Calculated properties

BaSeS (Cc, No. 9), (010) facet, 7.2 Å thin film
functional: HSE06@PBE
computed smallest direct gap: 2.076 eV

NaNbO3 (R3c), (11-20) surface, 5.4 Å film
functional: LDA
computed smallest direct gap: 3.406 eV
measured: bulk NaNbO3 (Pbcm): smallest direct gap 4.45 eV (295 K, spectroscopic ellipsometry)

ordered W₀.₅Mo₀.₅SSe (Cm, No. 8), two-dimensional crystal, 1-layer-thick film
functional: HSE06@PBE
computed smallest direct gap: 2.269 eV
measured: W0.5Mo0.5SSe (alloy, P63/mmc): optical gap 1.74 eV (nanostructure, UV-Vis absorbance)

CaI₂ (Pnnm, No. 58), (001) facet, 11.4 Å thin film
functional: GGA-PBE
computed smallest direct gap: 3.489 eV

BiSb3Te6 (Cm)
functional: PBE+D3(BJ)
remark: doubtful: the gap is so narrow that the bands may be crossed or inverted
computed smallest direct gap: 0.033 eV
measured: BiSb3Te6 (alloy, R-3m): band gap 0.17 eV (FTIR absorption edge)

ordered GaP₀.₄As₀.₆ (R3m, No. 160), (11-20) facet, 6.0 Å thin film
functional: r²SCAN
computed smallest direct gap: 0.884 eV
measured: bulk GaP0.4As0.6 (alloy, F-43m): band gap 1.91 eV (300 K)

GaInAsSb (R3m), (11-20) surface, 4.4 Å film
functional: WC
computed smallest direct gap: 1.514 eV

PbSe, (110)-oriented film, thickness of about 9 Å, with substitution of the outermost Pb by Mg
functional: HSE06@PBE
computed smallest direct gap: 2.326 eV

orthorhombic tridymite (SiO₂) (C222₁, No. 20), (110) facet, 4.4 Å thin film
functional: HSE06@PBE
computed smallest direct gap: 7.277 eV
measured: bulk SiO2 (P42/mnm): optical gap 8.75 eV (single crystal, 290 K, optical absorption threshold)

SnAsSe₃ (R-3, No. 148), two-dimensional crystal, 1-layer-thick film
functional: HSE06@PBE
computed smallest direct gap: 1.241 eV

4H-SnS2 (P63mc), sheet, 3 layers
functional: PBE+D2
computed smallest direct gap: 1.588 eV
measured: bulk SnS2 (P-3m1): smallest direct gap 2.88 eV (optical measurement)

Li₂FCl (P3m1, No. 156), (11-20) facet, 10.7 Å thin film
functional: r2SCAN0+D4
computed smallest direct gap: 8.019 eV